{"formula": "AlFe", "sg": "P2₁3, no. 198", "xc": "a learned potential, on a structure that the potential relaxed and DFT didn't", "volume of the MLFF-optimized structure without DFT optimization [A^3/atom]": 12.84, "ΔE_f with both energy and relaxation from an ML potential instead of DFT [eV per atom]": -0.179, "MLP-predicted formation energy with respect to competing phases for a structure relaxed by the MLP only, without DFT [meV per atom]": 76, "observed": "AlFe (Pm-3m): volume = 12.32 Å³/atom (diffraction); AlFe (B2, Pm-3m): formation enthalpy = -50 kJ/mol, or -0.26 eV/atom"}
{"formula": "CsFe4S8", "sg": "C2", "xc": "a learned potential, on a structure that the potential relaxed and DFT didn't", "volume of the MLFF-optimized structure without DFT optimization [A^3/atom]": 28.37, "ΔE_f with both energy and relaxation from an ML potential instead of DFT [eV per atom]": -0.275, "MLP-predicted formation energy with respect to competing phases for a structure relaxed by the MLP only, without DFT [meV per atom]": 446}
{"formula": "CoMnSe3", "sg": "Pca21", "xc": "a learned potential, on a structure that the potential relaxed and DFT didn't", "volume of the MLFF-optimized structure without DFT optimization [A^3/atom]": 18.50, "ΔE_f with both energy and relaxation from an ML potential instead of DFT [eV per atom]": -0.581, "MLP-predicted formation energy with respect to competing phases for a structure relaxed by the MLP only, without DFT [meV per atom]": 46}
{"formula": "BeSi2B10C2", "sg": "C2/m", "xc": "a learned potential, on a structure that the potential relaxed and DFT didn't", "volume of the MLFF-optimized structure without DFT optimization [A^3/atom]": 8.60, "ΔE_f with both energy and relaxation from an ML potential instead of DFT [eV per atom]": 0.029, "MLP-predicted formation energy with respect to competing phases for a structure relaxed by the MLP only, without DFT [meV per atom]": 210}
{"formula": "RuZrP₂", "sg": "Pbcn, no. 60", "xc": "a learned potential, on a structure that the potential relaxed and DFT didn't", "volume of the MLFF-optimized structure without DFT optimization [A^3/atom]": 15.81, "ΔE_f with both energy and relaxation from an ML potential instead of DFT [eV per atom]": -0.961, "MLP-predicted formation energy with respect to competing phases for a structure relaxed by the MLP only, without DFT [meV per atom]": 131}
{"formula": "BaS", "sg": "P6₃/mmc, no. 194", "xc": "a learned potential, on a structure that the potential relaxed and DFT didn't", "volume of the MLFF-optimized structure without DFT optimization [A^3/atom]": 31.63, "ΔE_f with both energy and relaxation from an ML potential instead of DFT [eV per atom]": -2.382, "MLP-predicted formation energy with respect to competing phases for a structure relaxed by the MLP only, without DFT [meV per atom]": 75, "observed": "BaS (Fm-3m): volume = 32.58 Å³/atom (diffraction), formation enthalpy = -460 kJ/mol (298 K)"}
{"formula": "Co₂La", "sg": "P4₃32, no. 212", "xc": "a learned potential, on a structure that the potential relaxed and DFT didn't", "volume of the MLFF-optimized structure without DFT optimization [A^3/atom]": 18.92, "ΔE_f with both energy and relaxation from an ML potential instead of DFT [eV per atom]": 0.026, "MLP-predicted formation energy with respect to competing phases for a structure relaxed by the MLP only, without DFT [meV per atom]": 71}
{"formula": "BiSc3Te6", "sg": "Pm", "xc": "a learned potential, on a structure that the potential relaxed and DFT didn't", "volume of the MLFF-optimized structure without DFT optimization [A^3/atom]": 30.78, "ΔE_f with both energy and relaxation from an ML potential instead of DFT [eV per atom]": -1.087, "MLP-predicted formation energy with respect to competing phases for a structure relaxed by the MLP only, without DFT [meV per atom]": 19}
{"formula": "BiPt₂Y₂Sb", "sg": "R3̄m, no. 166", "xc": "a learned potential, on a structure that the potential relaxed and DFT didn't", "volume of the MLFF-optimized structure without DFT optimization [A^3/atom]": 23.30, "ΔE_f with both energy and relaxation from an ML potential instead of DFT [eV per atom]": -0.998, "MLP-predicted formation energy with respect to competing phases for a structure relaxed by the MLP only, without DFT [meV per atom]": 199}
{"formula": "Ti2Fe2RhSn", "sg": "P-3m1", "xc": "a learned potential, on a structure that the potential relaxed and DFT didn't", "volume of the MLFF-optimized structure without DFT optimization [A^3/atom]": 14.10, "ΔE_f with both energy and relaxation from an ML potential instead of DFT [eV per atom]": -0.409, "MLP-predicted formation energy with respect to competing phases for a structure relaxed by the MLP only, without DFT [meV per atom]": 36}
{"formula": "HfGaSbO₆", "sg": "Pna2₁, no. 33", "xc": "a learned potential, on a structure that the potential relaxed and DFT didn't", "volume of the MLFF-optimized structure without DFT optimization [A^3/atom]": 10.65, "ΔE_f with both energy and relaxation from an ML potential instead of DFT [eV per atom]": -2.567, "MLP-predicted formation energy with respect to competing phases for a structure relaxed by the MLP only, without DFT [meV per atom]": 28}
{"formula": "MnHfTi2N3", "sg": "P4/nmm", "xc": "a learned potential, on a structure that the potential relaxed and DFT didn't", "volume of the MLFF-optimized structure without DFT optimization [A^3/atom]": 10.55, "ΔE_f with both energy and relaxation from an ML potential instead of DFT [eV per atom]": -1.503, "MLP-predicted formation energy with respect to competing phases for a structure relaxed by the MLP only, without DFT [meV per atom]": 68}
{"formula": "Ru₂Si", "sg": "I4/mmm, no. 139", "xc": "a learned potential, on a structure that the potential relaxed and DFT didn't", "volume of the MLFF-optimized structure without DFT optimization [A^3/atom]": 12.77, "ΔE_f with both energy and relaxation from an ML potential instead of DFT [eV per atom]": -0.355, "MLP-predicted formation energy with respect to competing phases for a structure relaxed by the MLP only, without DFT [meV per atom]": 82}
{"formula": "Al₃Be₁₄Mn₂", "sg": "P6̄m2, no. 187", "xc": "a learned potential, on a structure that the potential relaxed and DFT didn't", "volume of the MLFF-optimized structure without DFT optimization [A^3/atom]": 9.18, "ΔE_f with both energy and relaxation from an ML potential instead of DFT [eV per atom]": -0.104, "MLP-predicted formation energy with respect to competing phases for a structure relaxed by the MLP only, without DFT [meV per atom]": -5}
{"formula": "V₄O₉", "sg": "Immm, no. 71", "xc": "a learned potential, on a structure that the potential relaxed and DFT didn't", "volume of the MLFF-optimized structure without DFT optimization [A^3/atom]": 11.16, "ΔE_f with both energy and relaxation from an ML potential instead of DFT [eV per atom]": -2.277, "MLP-predicted formation energy with respect to competing phases for a structure relaxed by the MLP only, without DFT [meV per atom]": 134, "observed": "V4O9 (Pnma): volume = 11.76 Å³/atom (diffraction)"}
{"formula": "Fe₄La₂O₉", "sg": "Pbam, no. 55", "xc": "a learned potential, on a structure that the potential relaxed and DFT didn't", "volume of the MLFF-optimized structure without DFT optimization [A^3/atom]": 13.44, "ΔE_f with both energy and relaxation from an ML potential instead of DFT [eV per atom]": -2.361, "MLP-predicted formation energy with respect to competing phases for a structure relaxed by the MLP only, without DFT [meV per atom]": 140}